Rb2KAt3 [P-3m1] by DFT-LDA => C13 11.71 GPa, C33 17.71 GPa, C44 11.87 GPa, polycrystalline Poisson's ratio ν (Hill average) 0.300, polycrystalline P-wave velocity 2.103 km s⁻¹, transverse acoustic velocity v_T in polycrystalline form 1.124 km s⁻¹
Ga2N3Sc [Imm2], on the lattice of ScIn2N3 by DD-RSH-CAM => calculated direct band gap 2.532 eV
Hg3MgS2Te2 [Pm], -0.8% biaxial strain in the (001) plane by r²SCAN => wavenumber of the lowest-lying optical phonon at the Brillouin zone centre (negative if imaginary) 11.35 cm⁻¹
In5Sb3As2 [C2] by r²SCAN+SOC => formation energy -0.30 eV atom⁻¹
AgSSeY [P2_1] by r²SCAN => atomic volume 23.2 A^3/atom
BaMgHg2Al2 [P-3m1] by HISS+SOC => mean density of states in a window of roughly ±0.2 eV centred on E_F 0.328 states/eV per atom
CsF2 [I4/mmm] by PET-OMat-S (machine-learned potential) (remark: doubtful: it relaxed to a cell whose proportions differ from the given one's by over 8%; without LO-TO splitting) => highest-frequency Γ mode without LO–TO splitting 417 cm⁻¹
strontium orthostannate [P2_1/m], at 4 GPa by rev-vdW-DF2 => calculated band gap E_g 2.62 eV [experiment: Sr2SnO4 (Cmce) at ambient pressure: optical gap 4.6 eV (roughly, at an unstated temperature, by optical absorption)]
N2TaZn [I4_1/amd] by HSE (remark: without LO-TO splitting) => highest-frequency Γ mode without LO–TO splitting 563 cm⁻¹
silicon dioxide [I-42d], +1% uniaxial strain along [110] by GGA-PBEsol (remark: without LO-TO splitting) => highest-frequency Γ mode without LO–TO splitting 1106 cm⁻¹ [experiment: unstrained SiO2 (rutile (stishovite), P42/mnm): highest zone-centre phonon 967 cm⁻¹ (Raman scattering)]
Ge2S3Se3Sn [P3m1] by r²SCAN+D3(BJ) => crystal density 4.912 g/cm³, mean NN distance 2.531 Å, a-axis lattice constant 3.586 Å, lattice constant c 18.13 Å, mean bond length between the Ge site and its 6 nearest neighbours 2.529 Å
HfRh2Cu [P4/mmm] by MACE-MPA-0 (machine-learned potential) => C44 111.0 GPa, polycrystalline Poisson's ratio ν (Hill average) 0.299, polycrystalline P-wave velocity 5.221 km s⁻¹, transverse acoustic velocity v_T in polycrystalline form 2.794 km s⁻¹, Debye temperature from elastic wave velocities 377.7 K
CrRh2 [P6_3/mmc], -1% biaxial strain in the (11-20) plane by r²SCAN => atomic volume 12.8 A^3/atom
Ge2S6Si [Fdd2] by r²SCAN => atomic volume 27.5 A^3/atom
SnGe4Si [Imm2] by HSE => atomic volume 24.3 A^3/atom
HgMgO3Zn [P2/m], -1% uniaxial strain along [001] by r²SCAN => wavenumber of the lowest-lying optical phonon at the Brillouin zone centre (negative if imaginary) 67.18 cm⁻¹, orientationally averaged electronic relative permittivity ε_r,∞ 5.507, static refractive index n(0) averaged over directions 2.347
eta-Mn3N2 [I4/mmm], +3% biaxial strain in the (001) plane, other dimensions held by r²SCAN => mean NN distance 1.992 Å, distance from manganese to the closest atom in its first coordination shell 1.934 Å, longest center-to-vertex distance in the Mn coordination polyhedron 2.159 Å
Zr2Si [I4/mcm] by AM05 => formation energy -0.87 eV atom⁻¹ [experiment: formation enthalpy -210 kJ/mol (298 K)]
Fe5Ga2Ni [I4/mmm] by r²SCAN => magnetization M 1.58 μ_B/atom
Al3C2GaO2 [Fmm2], -0.8% uniaxial strain along [010] by DFT-LDA => atomic volume 11.1 A^3/atom
Ti2PdAl3 [R-3m] by GGA-PBEsol => C13 81.64 GPa, C33 276.3 GPa, C44 86.12 GPa, largest single-site spin moment (m_max) 0.361 μ_B, polycrystalline Poisson's ratio ν (Hill average) 0.218, polycrystalline P-wave velocity 6.858 km s⁻¹
AcScTeO6 [P312], -1% uniaxial strain along [0001] by HSE => calculated direct band gap 4.870 eV, total energy per atom referenced to zero strain 0.549 meV per atom, longitudinal stress in uniaxial tension (+) or compression (−) -1.191 GPa
KBeP [P-6m2] by HSE => calculated band gap E_g 1.87 eV
CoIrMgZr [F-43m], +3% biaxial strain in the (110) plane, other dimensions held by HSE12 => mean density of states in a window of roughly ±0.2 eV centred on E_F 0.059 states/eV per atom, total energy per atom referenced to zero strain 33.67 meV per atom, mean in-plane stress σ_∥ (positive = tensile) 10.91 GPa
Y2LuAlO [P4/mmm], at 5 GPa by MS0 => atomic volume 19.6 A^3/atom
Rh3Ru [Cmmm] by GGA-PBEsol => wavenumber of the lowest-lying optical phonon at the Brillouin zone centre (negative if imaginary) 129.2 cm⁻¹, electron-phonon coupling strength λ 0.443, electronic mean free path ℓ at 300 K 6.440 nm
Pt2SiSnTi2 [R3m] by GGA-PBEsol => electron effective mass 0.62 m₀
BiCuFSr [P4/nmm] by HSEsol => calculated band gap E_g 0.00 eV
CdSe [Fm-3m], +2% biaxial strain in the (001) plane, other dimensions held by WC => mean density of states in a window of roughly ±0.2 eV centred on E_F 0.339 states/eV per atom, ⟨v_F⟩ 3.939 10⁵ m/s
purple plague (AuAl2) [Fm-3m], +2.4% biaxial strain in the (001) plane by SevenNet-l3i5 (machine-learned potential) => total energy per atom referenced to zero strain 5.313 meV per atom, mean in-plane stress σ_∥ (positive = tensile) 1.941 GPa
Al4BiAsSb2 [R3m] by HSE => electron effective mass 0.11 m₀
SnV2 [I4/mmm], -2% biaxial strain in the (100) plane by r²SCAN => mean density of states in a window of roughly ±0.2 eV centred on E_F 0.601 states/eV per atom, ⟨v_F⟩ 3.470 10⁵ m/s, total energy per atom referenced to zero strain 9.397 meV per atom, mean in-plane stress σ_∥ (positive = tensile) -4.999 GPa